Ca2N [R-3m] by AM05 -> G (polycrystalline average) 15.6 GPa, orientation-averaged Young's modulus 40.9 GPa, isotropic Poisson ratio ν 0.310, elastic tensor component C$_{11}$ 104 GPa, elastic tensor component C$_{12}$ 28.9 GPa, elastic tensor component C$_{13}$ 5.7 GPa
α-Zr [P63/mmc] by DFT (r2SCAN) -> longitudinal wave velocity v$_{l}$ 4.83 km s⁻¹, v$_{T}$ 2.53 km s⁻¹, T$_{D}$ 293 K [experiment: longitudinal speed of sound = 4650 m/s (hexagonal, 298 K), transverse speed of sound = 2.403 km/s (polycrystal, 298 K, ultrasonic), Debye temperature = 291 K (α (hcp))]